Task: estimate the MACE-MPA-0+D3(BJ) (machine-learned potential) result for ordered SrHf$_{0.5}$Ti$_{0.5}$O$_{3}$ [Amm2] (-1.6% biaxial strain parallel to (001)).
Answer: volume 12.9 Å^3/atom

Task: estimate the HSE result for a sheet of Ge2Se3S (on the lattice of Sn2Se3S).
Answer: calculated minimum direct energy gap 0.982 eV

Q: What does GGA-PBEsol give for ordered Sc$_{0.8}$In$_{0.2}$N [Immm] (remark: doubtful: the differences between the cells may be largely numerical noise or rounding)?
A: The electron band mass is 0.29 m_0.

Q: What does HSE06@PBE give for ordered Hf$_{0.5}$Zr$_{0.5}$Se$_{2}$ [P2$_{1}$/m]?
A: The calculated E$_{gap}$ is 1.47 eV.

In the lab, ZnTe (F-43m) shows a volume of 28.22 Å³/atom (diffraction).
Task: estimate the GGA-PBE result for sphalerite ZnTe.
Answer: volume 29.5 Å^3/atom

Task: estimate the LDA result for Sn2GeSi [P3m1].
Answer: formation energy from the elements 0.11 eV/atom

Task: estimate the HSE result for ordered PbZr$_{0.5}$Ti$_{0.5}$O$_{3}$ [P4mm] (-3% biaxial strain in (001), no Poisson relaxation).
Answer: calculated minimum direct energy gap 3.467 eV

Task: estimate the MACE-MPA-0 (machine-learned potential) result for rock salt HfC [Fm$\bar{3}$m].
Answer: volume 12.6 Å^3/atom

Task: estimate the GGA-PBE result for ordered InGa$_{0.5}$Al$_{0.5}$O$_{3}$ [R3] (remark: doubtful: it includes the strain energy of another functional's geometry).
Answer: formation energy from the elements -2.03 eV/atom

Task: estimate the GGA-PBEsol result for rutile SnO$_{2}$ [P4$_{2}$/mnm] (uniaxially strained by -3% along [001]).
Answer: average strain perpendicular to the loading direction 1.121 %

Experiment gives BaS2 (C2/c) a volume of 29.04 Å³/atom (diffraction).
Q: What does SevenNet-l3i5+D3(BJ) (machine-learned potential) give for the barium sulfide BaS$_{2}$ [Cmce]?
A: The volume is 29.9 Å^3/atom.

Q: What does HSE06@PBE give for the potassium lanthanum zirconium oxide KLaZr$_{2}$O$_{6}$ [Amm2]?
A: The calculated E$_{gap}$ is 5.24 eV.

Task: estimate the GGA-PBE result for ordered Hf$_{0.5}$Ti$_{0.5}$Si [Pmn2$_{1}$] (-1.5% biaxial strain parallel to (001)).
Answer: a-axis length 3.660 Å, b 6.614 Å, c lattice constant 5.185 Å, density 7.475 g/cc, mean nearest-neighbour distance 2.515 Å and minimum distance from Ti to its nearest neighbors 2.552 Å

Experimentally, InS (Pnnm) has a smallest direct gap of 2.58 eV (orthorhombic, single crystal, 10 K, optical absorption).
Task: estimate the GGA-PBEsol result for orthorhombic InS [Pnnm].
Answer: calculated minimum direct energy gap 1.480 eV

Q: What does GGA-PBE give for the osmium aluminum carbide Os$_{2}$Al$_{3}$C [Pmn2$_{1}$] (at 8 gigapascals)?
A: The DOS near E$_{F}$ (about ±0.4 eV) is 0.537 states/eV per atom.

Q: What does LDA give for Sc3LaB [Pm-3m] (remark: without LO-TO splitting)?
A: The maximum zone-center phonon frequency (no LO-TO splitting) is 444 cm^-1.

Q: What does GGA-PBEsol give for InBNAs [R3m]?
A: The formation energy from the elements is -0.11 eV/atom.

Experiment gives CuGaO2 (Pna21) an optical gap of 1.47 eV (at an unstated temperature, by diffuse reflectance, on a powder).
Q: What does GGA-PBEsol give for CuGaO2 [R3m] (+2.25% uniaxial strain along [11-20])?
A: The calculated E$_{gap}$ is 0.00 eV.

Task: estimate the GGA-PBEsol result for PtCo$_{11}$ intermetallic [Pmm2] (at 10 gigapascals).
Answer: net magnetization 1.46 Bohr magnetons per atom

Q: What does GGA-PBE give for AgAl intermetallic [P$\bar{6}$m2] (uniaxially strained by +2.4% along [0001])?
A: The softest optical mode frequency at q = 0 (negative if unstable) is 114.8 cm^-1.

Task: estimate the PET-OMat-S (machine-learned potential) result for ordered LiAlSi$_{0.5}$Ge$_{1.5}$O$_{6}$ [P1] (uniaxially strained by +1.6% along [100]).
Answer: volume 10.9 Å^3/atom

Measurements on InGaZnO4 (R-3m) find a band gap of 3.5 eV (single crystal).
Q: What does LAK give for the indium gallium zinc oxide InGaZnO$_{4}$ [R3m]?
A: The calculated E$_{gap}$ is 1.95 eV.

Q: What does revPBE+D3(BJ) give for ordered Sn$_{0.25}$Si$_{0.75}$O$_{2}$ [C2] (-2.4% biaxial strain parallel to (001))?
A: The calculated E$_{gap}$ is 3.67 eV.

Task: estimate the LDA+SOC result for the titanium platinum germanide TiPtGe [F$\bar{4}$3m] (at the lattice parameters of HfPtGe).
Answer: calculated minimum direct energy gap 1.280 eV